Simulation summary

CaCdAg4S4 (C2/m, no. 12) was studied in HSE (remark: without LO-TO splitting), where its highest zone-center phonon equals 263 cm-1.
Within PET-OMat-S (machine-learned potential), Y2CoGe (Amm2, no. 38) (remark: without LO-TO splitting) is found to have a highest zone-center phonon of 213 cm-1.
MgZn2In2Se6 (P1, no. 1) was studied in GGA-PBEsol (remark: without LO-TO splitting), where its highest zone-center phonon equals 311 cm-1.
Within HSE, Cu2Ga3 (P-3m1) (+2.25% uniaxial strain along [0001], other dimensions held) (remark: without LO-TO splitting) is found to have a highest zone-center phonon of 198 cm-1.
Within r²SCAN, PtCo2Pd (P4mm, no. 99) (on the lattice of FeCo2Pd) (remark: doubtful: it relaxed to a cell whose proportions differ from the given one's by over 8%; without LO-TO splitting) is found to have a highest zone-center phonon of 303 cm-1.
CsRbSrS2O8 (R3m) (on the lattice of CsRbSrSe2O8) was studied in r²SCAN+D3(BJ) (remark: without LO-TO splitting), where its highest zone-center phonon equals 1161 cm-1.
Within GGA-PBEsol, Ba2O2Te (C2/m) (remark: without LO-TO splitting) is found to have a highest zone-center phonon of 869 cm-1.
CaBeF4 (I41/a) (+1.8% shear strain between [110] and [001]) was studied in r²SCAN (remark: without LO-TO splitting), where its highest zone-center phonon equals 791 cm-1.
ZnSiSe3 (R-3, no. 148) was studied in HSE (remark: without LO-TO splitting), where its highest zone-center phonon equals 429 cm-1.
Within HSE, CaPt2Sn (P4/mmm, no. 123) (remark: without LO-TO splitting) is found to have a highest zone-center phonon of 240 cm-1.
CuAuSn (I4mm, no. 107) was studied in SevenNet-0 (machine-learned potential) (remark: without LO-TO splitting), where its highest zone-center phonon equals 157 cm-1.
Within HISS, CaLa2SiN (P4/mmm, no. 123) (remark: without LO-TO splitting) is found to have a highest zone-center phonon of 366 cm-1.
Within r²SCAN, TlHgRhI6 (P312, no. 149) (remark: without LO-TO splitting) is found to have a highest zone-center phonon of 193 cm-1.
Within GGA-PBEsol, B31 nickel monosilicide (-2% uniaxial strain along [100]) (remark: without LO-TO splitting) is found to have a highest zone-center phonon of 410 cm-1. As measured, NiSi (Pnma) has a highest zone-centre phonon of 398 cm⁻¹ (film, Raman scattering at room temperature).
Within MACE-MPA-0 (machine-learned potential), CrMoSi4C6 (P3m1, no. 156) (remark: without LO-TO splitting) is found to have a highest zone-center phonon of 717 cm-1.
CsRb2InBr4 (P2/m) (+3.6% uniaxial strain along [010], other dimensions held) was studied in r²SCAN (remark: without LO-TO splitting), where its highest zone-center phonon equals 101 cm-1.
Mg3HgTe4 (P-43m) (+3% uniaxial strain along [001], other dimensions held) was studied in AM05 (remark: without LO-TO splitting), where its highest zone-center phonon equals 268 cm-1.
ordered Sr0.2Ca0.8O (C2/m, no. 12) was studied in r²SCAN (remark: without LO-TO splitting), where its highest zone-center phonon equals 477 cm-1.
K2WOCl5 (I4mm, no. 107) (on the lattice of Rb2WOCl5) was studied in MACE-MPA-0 (machine-learned potential) (remark: without LO-TO splitting), where its highest zone-center phonon equals 853 cm-1.
hexagonal magnesium boron nitride (+3% uniaxial strain along [1-100]) was studied in GGA-PBEsol (remark: without LO-TO splitting), where its highest zone-center phonon equals 1804 cm-1.
BaAs2 (C2/c, no. 15) was studied in GGA-PBEsol (remark: without LO-TO splitting), where its highest zone-center phonon equals 139 cm-1.
NaGeP (P63mc) was studied in GGA-PBEsol (remark: without LO-TO splitting), where its highest zone-center phonon equals 370 cm-1.
ScCuSe2 (P-421m, no. 113) (on the lattice of ScCuS2) was studied in GAM (remark: without LO-TO splitting), where its highest zone-center phonon equals 263 cm-1.
Within GGA-PBEsol, Au4Si (I-42m, no. 121) (-4.5% uniaxial strain along [110], other dimensions held) (remark: without LO-TO splitting) is found to have a highest zone-center phonon of 363 cm-1.